crystal, space group, case, functional, remark, result, measured
SnTe, "P6_3/mmc, hexagonal", -, PET-OMAD-S (machine-learned potential), -, energy relative to the rock-salt phase 167.6 meV/atom, -
Mg2BaSeS2, "Immm, orthorhombic", +3% uniaxial deformation along [001], PET-OMat-S+D3(BJ) (machine-learned potential), -, strain energy per atom 5.488 meV/atom; longitudinal stress in uniaxial tension (+) or compression (−) 2.377 GPa, -
CaSiTeO6, P-6c2, -, MACE-MPA-0 (machine-learned potential), -, ΔHf -2.3 eV per atom, -
HfSc2Te4, "Cmmm, orthorhombic", -, r2SCAN, -, longest Te bond length in the first coordination shell 2.950 Å, -
ThRb2Cl4IBr, "Cm, monoclinic", -, HSE06, -, average first-shell bond length around the Rb site 3.907 Å, -
VS2, "P4_2/mnm, tetragonal", -, HSE06, -, calculated band gap 0.0 eV, -
Ti2N, "P-31m, trigonal", -, PBEsol+DMFT, -, largest paramagnetic-state d-shell local moment at long times 0.131 μ_B; largest instantaneous d-electron local moment 1.561 μ_B; mass enhancement m*/m 1.211, -
Zn2Be2Te3S, "Cm, monoclinic", -, r2SCAN, -, directionally averaged hole effective mass (harmonic mean) 0.323 mₑ; highest Γ-point phonon frequency of the simulation cell 529.5 cm^-1; alloy formation enthalpy from the Cm parent compounds BeZnS2 and BeZnTe2 63.86 meV/atom, -
α-Ti, "P6_3/mmc, hexagonal", -, SCAN+rVV10, -, atomic volume 17 Å³ per atom, volume 17.66 Å³/atom (diffraction)
Sn4GeTe5, I4, +2.25% shear strain between [100] and [001], HISS, -, calculated lowest direct bandgap 0.537 eV; strain energy per atom -4.313 meV/atom; tangential stress -0.275 GPa, -
ZrSn2Ga, I4/mmm, -, r2SCAN, -, atomic volume 22 Å³ per atom, -
AlGa2NAs2, Imm2, +1.5% uniaxial strain along [100], PBEsol, without LO-TO splitting, maximum zone-center phonon frequency (no LO-TO splitting) 453 cm^-1, -
Pd, -, -, AM05, -, D(E) averaged from about 0.2 eV below to about 0.2 eV above EF 2.210 states/eV per atom; average electron speed at the Fermi level 2.909 10⁵ m/s, -
Cl3F, "Cmc2_1, orthorhombic", pressure: 8 GPa, DSH, -, calculated band gap 4.8 eV, -
CrCo2Te4, "P-42m, tetragonal", -, rVV10, not the ground state; without LO-TO splitting, maximum zone-center phonon frequency (no LO-TO splitting) 299 cm^-1, -
Sn3HfO8, "P-4m2, tetragonal", "-1.5% uniaxial deformation along [001], cell otherwise fixed", HSE06, -, calculated lowest direct bandgap 4.388 eV, -
MgSrBa, "F-43m, cubic", using the BaSrIn cell parameters, r2SCAN, -, D(E) averaged from about 0.2 eV below to about 0.2 eV above EF 1.545 states/eV per atom; average electron speed at the Fermi level 2.716 10⁵ m/s; directionally averaged bare plasma frequency 2.610 eV; orientationally averaged ρλ figure of merit 21.19 10⁻¹⁶ Ω m², -
MoW2VSi8, "Cmmm, orthorhombic", -, PBEsol, -, D(E) averaged from about 0.4 eV below to about 0.4 eV above EF 0.248 states/eV per atom; GH 175.0 GPa; Hill-averaged Young's modulus 413.7 GPa; Poisson's ratio (Hill) 0.182; vL (polycrystal) 7.601 km/s; polycrystalline transverse sound velocity 4.738 km/s, -
HgSnSe2, "R3m, rhombohedral", -, LDA, -, lowest zone-center optical phonon frequency (negative if imaginary) 26.99 cm^-1, -
LaGeAl3, "I4mm, tetragonal", -, PBEsol, -, D(E) averaged from about 0.2 eV below to about 0.2 eV above EF 0.368 states/eV per atom; GH 25.86 GPa; Hill-averaged Young's modulus 69.66 GPa; stiffness matrix element C11 103.4 GPa; stiffness matrix element C12 60.43 GPa; stiffness matrix element C13 57.79 GPa, -
Cs3SbS3, "R3m, rhombohedral", -, PBEsol, without LO-TO splitting, maximum zone-center phonon frequency (no LO-TO splitting) 330 cm^-1, -
Al2In3P3Sb2, "R3m, rhombohedral", shear strain of +0.75% between the [11-20] and [0001] directions, HSE06, -, calculated band gap 0.2 eV, -
ScSb3Se4Te2, "Pm, monoclinic", -, HSE06+D3(BJ), -, ΔHf -0.6 eV per atom, -
Al9Sc2Zr, "P-3m1, trigonal", -, MS-B86bl, -, ΔHf -0.5 eV per atom, -
TiPb2Se2S2, "Fmm2, orthorhombic", -, PBEsol, -, Debye temperature ΘD from the average sound velocity 164.7 K; directionally averaged hole effective mass (harmonic mean) 0.672 mₑ, -
RhAlF6, "R-3, rhombohedral", -, HSE06, -, calculated band gap 4.4 eV, -
ZnNi5V4O16, C2/m, -, r2SCAN, -, atomic volume 11 Å³ per atom, -
Al2Sr2Si2P3N3, "P1, triclinic", -, r2SCAN, -, ΔHf -1.0 eV per atom, -
BeRbP, "P6_3/mmc, hexagonal", -, PBEsol, -, electron band mass 0.33 mₑ, -
AlIn4PN4, "Imm2, orthorhombic", -, r2SCAN, -, ΔHf -0.3 eV per atom, -
Ir3Sr2Ge, "R-3m, rhombohedral", -, PBEsol, without LO-TO splitting, maximum zone-center phonon frequency (no LO-TO splitting) 206 cm^-1, -
VLiTe2, "P6_3/mmc, hexagonal", -, HSE06, -, lowest zone-center optical phonon frequency (negative if imaginary) 35.97 cm^-1, -